Q: What does r²SCAN+rVV10 give for BaPr5P4 (P-3m1) (no spin) (remark: 4f levels left out)?
A: The calculated energy band gap is 0.00 eV.

Task: estimate the HSE06 result for PbMoO4 (I41/amd).
Answer: calculated energy band gap 4.20 eV

Q: What does r²SCAN0 give for NaHoF4 (I41/a) (remark: 4f levels left out)?
A: The calculated energy band gap is 10.52 eV.

Task: estimate the HSE06 result for CsHgSb (Cmcm).
Answer: calculated energy band gap 0.91 eV

Task: estimate the HSE06 result for Ca2Pt3O8 (R-3m).
Answer: calculated energy band gap 2.97 eV

Q: What does HSE06 give for GeSe (R3m)?
A: The calculated energy band gap is 0.61 eV.
Measurements on GeSe (Pnma) find a band gap of 1.08 eV (powder, optical reflectance).

Q: What does GGA-PBEsol give for W2Mo2C3 (P63/mmc)?
A: The calculated energy band gap is 0.00 eV.

Task: estimate the HSE06 result for CsInO2 (Pbca).
Answer: calculated energy band gap 3.45 eV

Task: estimate the HSE06 result for CuAu-ordered GaAs0.5P0.5 (P-4m2).
Answer: calculated energy band gap 1.87 eV
Measurements on GaAs0.5P0.5 (alloy, F-43m) find a band gap of 2.05 eV.

Task: estimate the HSE06 result for Lu4Ti3O12 (P1).
Answer: calculated energy band gap 4.55 eV

Q: What does r²SCAN give for Mn2Al9C5N (P3m1)?
A: The calculated energy band gap is 0.00 eV.

Q: What does HSE06 give for ZrCuPS (P3m1)?
A: The calculated energy band gap is 0.54 eV.